First-principles data

According to PET-OMat-S (machine-learned potential), AlIn2P2Sb (space group Imm2, no. 44) has a G_VRH of 28.51 GPa, an aggregate Young's modulus Y (VRH) of 72.82 GPa, a Poisson's ratio (Hill) of 0.277, a Vickers hardness H_V from an empirical formula of 4.305 GPa, a v_L (polycrystal) of 4.565 km/s and a polycrystalline transverse sound velocity of 2.535 km/s.
According to GFN1-xTB (tight binding), SnGe2Si2 (space group R3m, no. 160) has a G_VRH of 28.49 GPa, an aggregate Young's modulus Y (VRH) of 74.66 GPa, a C11 of 102.2 GPa, a C12 of 45.70 GPa, a C13 of 41.75 GPa and a C33 of 130.4 GPa.
According to PET-MAD-S 1.6 (machine-learned potential), zinc-blende HgTe has a G_VRH of 8.10 GPa, an aggregate Young's modulus Y (VRH) of 22.66 GPa, a C11 of 41.89 GPa, a C12 of 35.28 GPa, a C44 of 14.52 GPa and a Poisson's ratio (Hill) of 0.399. Experimentally, it has a shear modulus of 14.6 GPa (290 K, Hill average from single-crystal stiffnesses), a Young's modulus of 39.4 GPa (290 K, Hill average from single-crystal stiffnesses), a C11 of 53.86 GPa (single crystal, 290 K, ultrasonic), a C12 of 36.6 GPa (cubic), a C44 of 22.6 GPa and a Poisson's ratio of 0.344 (isotropic average of measured elastic constants).
At the PET-MAD-S 1.6 (machine-learned potential) level, Al2Sc3N5 (space group C2/m, no. 12) shows a G_VRH of 169.4 GPa, an aggregate Young's modulus Y (VRH) of 401.3 GPa, a largest normal-mode wavenumber at the simulation cell's Brillouin-zone center of 709.0 cm^-1, a Poisson's ratio (Hill) of 0.184, a v_L (polycrystal) of 10.15 km/s and a polycrystalline transverse sound velocity of 6.315 km/s.
At the r2SCAN level, AlIn2Ga3Sb6 (space group P31m) (remark: doubtful) shows a G_VRH of 27.43 GPa, an aggregate Young's modulus Y (VRH) of 69.13 GPa, a Poisson's ratio (Hill) of 0.260, a Vickers hardness H_V from an empirical formula of 4.142 GPa, a v_L (polycrystal) of 3.981 km/s and a polycrystalline transverse sound velocity of 2.266 km/s.
At the PBE level, Al2ScGa3N6 (space group P31m, no. 157) shows a G_VRH of 90.39 GPa, an aggregate Young's modulus Y (VRH) of 230.7 GPa, a C11 of 306.9 GPa and a C12 of 126.9 GPa.
At the PBEsol level, Ga3In2AsN4 (space group P1, no. 1) shows a G_VRH of 64.11 GPa, an aggregate Young's modulus Y (VRH) of 165.7 GPa, a largest normal-mode wavenumber at the simulation cell's Brillouin-zone center of 591.6 cm^-1, an E_mix (ref. In2Ga3As5 and In2Ga3N5, both C2) of 114.4 meV atom⁻¹, a Poisson's ratio (Hill) of 0.292 and a Vickers hardness H_V from an empirical formula of 9.681 GPa.
At the MACE-MPA-0 (machine-learned potential) level, Al2AgPd4Li (space group R-3m, no. 166) shows a G_VRH of 32.79 GPa, an aggregate Young's modulus Y (VRH) of 90.28 GPa, a C11 of 183.8 GPa, a C12 of 100.0 GPa, a C13 of 89.55 GPa and a C33 of 173.7 GPa.